How well do first-principles methods describe Mo4Fe2C (Fd-3m)?

Lattice constant a: calculated: PBE 11.32 Å | measured: 11.26 Å